Simulation summary

zinc-blende boron nitride, (110) surface plane, 12.8 Å thick layer by PBE => ionisation energy 6.66 eV
Na2HCl, (11-20)-oriented film, t_film ≈ 7 Å, surface ∥ parent {110}_cubic, outermost Cl → I by PBEsol => ionisation energy 5.26 eV
Al3SbAs2 (P3m1), (11-20) surface plane, 8.3 Å thick layer by r²SCAN => ionisation energy 5.36 eV
GeBi2Te4 (R-3m), ultrathin sheet, 1-layer by rVV10 => ionisation energy 5.37 eV
arsenic trisulfide (As2S3), neutral sulfur monovacancy (site 1 of 2) in a sheet, 30-site supercell by PBEsol => ionisation energy 5.21 eV
ordered Sn0.25Ge0.75Te (Cm), (010) surface plane, 4.2 Å thick layer by HSE06 => ionisation energy 4.66 eV
CaHfO2F2 (R3m), (11-20) surface plane, 7.4 Å thick layer by HSE06@PBE => ionisation energy 6.90 eV
Sr2Ca2SiGe (Pmn21), (100) surface plane, 7.4 Å thick layer by PW91 => ionisation energy 3.01 eV
MgHgZn2S4 (P3m1), (11-20) surface plane, 7.8 Å thick layer by HSE06@PBE => ionisation energy 6.77 eV
ZrSiC2 (R3m), (11-20) surface plane, 9.9 Å thick layer by LDA => ionisation energy 3.90 eV
zinc-blende ZnS (F-43m), (110) surface plane, 15.1 Å thick layer by PBEsol => ionisation energy 6.03 eV [observed: ionisation energy 7.5 eV ((110) face, photoemission)]
TiWGe2Si2 (F222), (110) surface plane, 4.1 Å thick layer by PBEsol => ionisation energy 4.35 eV
α-germanium telluride, (11-20) surface plane, 12.5 Å thick layer by HSE06@PBE => ionisation energy 4.82 eV
boron phosphide (BP) (P63/mmc), ultrathin sheet, N = 2 layers by r²SCAN => ionisation energy 5.33 eV
Ga3As2Sb (P3m1), (11-20) surface, 4.2 Å film by AM05 => ionisation energy 5.01 eV
ordered GaAs0.5Sb0.5 (P3m1), (11-20) surface plane, 10.6 Å thick layer by HSE06+D4 => ionisation energy 5.13 eV
monoclinic InGaO3, (100) surface plane, 12.9 Å thick layer by PBEsol+D3(BJ) => ionisation energy 6.66 eV
Cu2WS2Se2 (Cmm2), ultrathin sheet, N = 2 layers by HSE06 (remark: doubtful) => ionisation energy 6.24 eV
Ta2O5 (Cmmm), (010) surface, 19.5 Å film by PBEsol => ionisation energy 5.64 eV
MgZn3S3Se (Cm), (010) surface, 9.7 Å film by PBE+D3 => ionisation energy 6.13 eV
wurtzite mercury selenide, (11-20) surface plane, 6.5 Å thick layer by HSE06 => ionisation energy 6.03 eV [observed: HgSe (F-43m): ionisation energy 5.8 eV (photoelectric threshold)]
indium nitride (InN), (11-20) surface plane, 7.1 Å thick layer by MS2 => ionisation energy 5.40 eV
GeSb2Se2Te2 (R3m), sheet, 1 layer by LDA (remark: doubtful) => ionisation energy 4.62 eV
HfSiO4 (P21/c), (001) surface, 7.5 Å film by HSE06@PBE => ionisation energy 7.07 eV